According to revPBE+D3(BJ), rhombohedral Sn3Si2Ge5 (No. 160) (-0.8% [0001] uniaxial strain) has a theoretical electronic band gap of 0.0 eV.
When CuInSe2 (I-42d) is measured, the volume is 24.30 Å³/atom (293 K, diffraction). According to SevenNet-l3i5+D3(BJ) (machine-learned potential), chalcopyrite CuInSe2 (No. 122) has a volume per atom of 24 A^3/atom.
At the RPBE level, cubic GeTiO3 (remark: doubtful) shows a harmonic mean of the directional hole effective masses of 1.521 m_e.
According to MACE-MPA-0 (machine-learned potential), orthorhombic HfWNbN3 (No. 44) (P = 16 GPa) has a volume per atom of 11 A^3/atom.